Simulation summary

| compound | space group | system | method | remark | result | lab value |
|---|---|---|---|---|---|---|
| ordered Ba0.5Sr0.5Ga4 | C2/m | - | PBE | - | calculated Eg 0.0 eV | - |
| Al4B4N4AsP3 | P-6m2 | - | PBE+D3(BJ) | doubtful: the gap is so narrow that the bands may be crossed or inverted | calculated Eg 0.1 eV | - |
| stolzite (lead(II) tungstate) | - | (0 0 1) surface plane, d_slab = 6.0 Å | MS2 | - | E_vac − E_CBM 3.5 eV | - |
| ordered W0.5Mo0.5Si2 | C2/m | (1 0 0) surface plane, d_slab = 3.9 Å | PBEsol | - | electron work function 4.6 eV | - |
| stannic oxide | P3_121 | - | PBE | - | calculated Eg^dir 1.804 eV | SnO2 (P42/mnm): band gap 3.7 eV (n-type) |
| monoclinic hafnium dioxide | P2_1/c | (0 1 0) surface plane, d_slab = 7.8 Å | PBE | doubtful: the cell's symmetry or starting geometry may have kept it from a lower structure | E_vac − E_VBM 3.8 eV | - |
| CoFe | Pm-3m | (1 1 0) surface plane, d_slab = 8.0 Å | PBEsol | - | electron work function 5.0 eV | - |
| Mo | Im-3m | W substituting for Mo, 6.25% W | PBEsol | - | average DOS within approximately ±0.4 eV of the Fermi level 0.604 states/eV per atom | - |
| CaSc2ZrO6 | P2_1/c | (0 1 0) surface plane, d_slab = 7.7 Å | PBEsol | - | E_vac − E_VBM 6.2 eV | - |
| ordered WS1.5Te0.5 | Pmn2_1 | - | LDA | doubtful: it includes the strain energy of another functional's geometry | enthalpy of formation -0.8 eV atom⁻¹ | - |
| 1T-platinum(IV) selenide | - | two-dimensional structure, 1-layer slab | PBE | - | calculated Eg 1.3 eV | PtSe2 (1T monolayer, P-3m1): band gap 2.0 eV (monolayer, film, 77 K, scanning tunnelling spectroscopy) |
| delafossite CuInO2 | R-3m | (11-20) surface, 10.1 Å film | PBE | - | E_vac − E_VBM 4.6 eV | - |
| MgZnO2 | R-3m | neutral Mg vacancy, 32-atom cell | PBE | doubtful: the moment doesn't fit the electron count, so bands are partly filled on this k-mesh | cell spin magnetic moment 0.744 μ_B; largest on-site spin moment 0.094 μ_B | - |
| Co2FeSi | Fm-3m | neutral Co monovacancy, 32-site supercell, all Δμ = 0 relative to the elemental phases | PBE | - | defect formation energy 0.7 eV | - |
| C49 hafnium disilicide | - | (0 0 1) surface plane, d_slab = 7.3 Å | PW91 | - | electron work function 4.2 eV | HfSi2 (Cmcm): work function 4.51 eV (298 K) |
| Ni6Cd2HgPb3 | P-6m2 | - | PET-OMat-S (machine-learned potential) | - | elastic constant C44 30.83 GPa; highest Gamma-point phonon wavenumber of the calculated cell 221.3 1/cm; energy of mixing ΔE_mix (reference states: Ni2CdPb and Ni2HgPb, both in space group P-6m2) 0.390 meV per atom | - |